According to LAK, InGaNAs (Pm) (1 + 1 superlattice) has a DOS within ~0.4 eV of E$_F$ of 0.128 states/eV per atom.

According to DFT (r2SCAN), intermetallic LiSc (#129) ((2+2) SL) has a DOS within ~0.4 eV of E$_F$ of 1.215 states/eV per atom.

At the DFT (PBE) level, Hg$_2$PbZnS$_2$Te$_2$ (#156) ((1+1) SL) (remark: doubtful: the gap is so narrow that the bands may be crossed or inverted) shows a calculated band gap of 0.0 eV.

At the rev-vdW-DF2 level, the palladium bromide PdBr$_2$ (#166) shows a mean atomic volume of 24 Å³ per atom. In experiments on PdBr2 (C2/c), the volume is 27.39 Å³/atom (diffraction).

At the DFT (PBE) level, 4H-ZnSe (#186) shows a m$_h$* (harmonic average over directions) of 0.247 mₑ. Measurements on ZnSe (zincblende, F-43m) find a hole mass of 0.6 m_e (300 K).

According to DFT (PBEsol), intermetallic Hf$_6$AlSn (#200) has a mean atomic volume of 20 Å³ per atom.

According to HSE06@PBE, the silver aluminum indium telluride Ag$_2$AlInTe$_4$ (#82) ((1+1) SL) has a calculated band gap of 1.4 eV.

At the LDA+SOC level, rock-salt CsCl shows a conduction-band effective mass of 0.39 mₑ.

At the DFT-LDA level, an atomically thin sheet of tantalum sulfide TaS$_2$ (bilayer, 0° twist, S atop S) shows a work function of 5.3 eV.

According to MACE-MPA-0 (machine-learned potential), Ga$_6$As$_4$BiSb (#31) ((2+2) SL) has a B$_0$ of 51 GPa.

At the HSEsol level, an atomically thin sheet of tungsten sulfide WS$_2$ (bilayer, 180° twist, S above a hollow site) shows an EA of 3.7 eV.

At the PBE+D3(BJ) level, VGeSe4 (P-3m1) (1 + 1 superlattice) shows a mean atomic volume of 21 Å³ per atom.

According to DFT (PBE), ordered Al$_{0.5}$Ga$_{0.5}$N (#164) ((2+2) SL) has a calculated density of 4.761 g cm⁻³, a mean nearest-neighbour distance of 1.914 Å, an a of 3.315 Å, a c of 9.144 Å, an average distance from Al to its 5 nearest neighbors of 2.015 Å and an average distance from Ga to its 5 nearest neighbors of 2.110 Å.

At the MACE-MPA-0 (machine-learned potential) level, Al$_2$CO (#160) shows a mean atomic volume of 12 Å³ per atom.

According to DFT (PBE), the lanthanum yttrium bromide LaYBr$_6$ (#174) (remark: doubtful) has a m$_h$* (harmonic average over directions) of 0.849 mₑ.

At the DFT (PBEsol) level, Cr3Si-type NiV$_3$ shows a formation energy from the elements of -0.2 eV atom⁻¹.

At the DFT (PBEsol) level, intermetallic Ag$_2$Cu$_4$SnAu (#156) ((2+2) SL) shows a formation energy from the elements of 0.2 eV atom⁻¹.

According to PW91, Ca$_4$P$_2$O (#139) (remark: doubtful: it includes the strain energy of another functional's geometry) has a formation energy from the elements of -1.8 eV atom⁻¹.

According to MS2, SnCsBr$_2$Cl (#123) (remark: doubtful: it includes the strain energy of another functional's geometry) has a formation energy from the elements of -1.4 eV atom⁻¹.

At the HSE06@PBE level, Ge$_2$SiCAs$_4$O$_2$ (#1) ((2+2) SL) shows a calculated band gap of 1.1 eV.

According to DFT (PBE), the yttrium gallium scandium nitride YGaSc$_4$N$_6$ (#10) ((1+1) SL) has a m$_h$* (harmonic average over directions) of 0.358 mₑ.

According to DFT (PBEsol), cubic HfO$_2$ (#225) (remark: doubtful) has a formation energy from the elements of -3.5 eV atom⁻¹. In experiments on HfO2 (phase not stated), the formation enthalpy is -271.5 kcal/mol (298 K).

According to SCAN, the tungsten vanadium oxide WVO$_4$ (#30) has a calculated band gap of 0.0 eV.

At the PET-OMat-S (machine-learned potential) level, SnGe3Se2S2 (Pm) (1 + 1 superlattice) shows a formation energy from the elements of -0.3 eV atom⁻¹.

At the PBE+D3(BJ) level, PtPdTe2Se2 (P2) (2 + 2 superlattice) shows an average distance from Te to its 3 nearest neighbors of 2.674 Å and an average distance from Se to its 3 nearest neighbors of 2.568 Å.

At the PBE+D3(BJ) level, a sheet of ScSbSeTe2 shows a formation energy from the elements of -0.6 eV atom⁻¹.

According to rVV10, an atomically thin sheet of PbGeSe$_2$Te has an a of 3.962 Å, a mean nearest-neighbour distance of 2.799 Å and a height difference Δz between the highest and lowest atoms of 7.802 Å.

At the DFT-LDA level, ScInB2O6 (R-3) (1 + 1 superlattice) shows a conduction-band effective mass of 0.72 mₑ.

According to LAK, the gallium aluminum indium antimonide Ga$_2$AlInSb$_4$ (#25) ((1+1) SL) has a conduction-band effective mass of 0.02 mₑ.

According to PBE+D3(BJ), an atomically thin sheet of cadmium chloride CdCl$_2$ (bilayer, 0° twist, Cl atop Cl) has an ionisation energy of 8.0 eV.

According to PBE+D3(BJ), ordered Hg$_{0.5}$Zn$_{0.5}$S (#156) has a m$_h$* (harmonic average over directions) of 0.200 mₑ.

At the DFT-LDA level, an atomically thin sheet of molybdenum telluride MoTe$_2$ (bilayer, 0° twist, Te atop Te) shows an EA of 4.0 eV.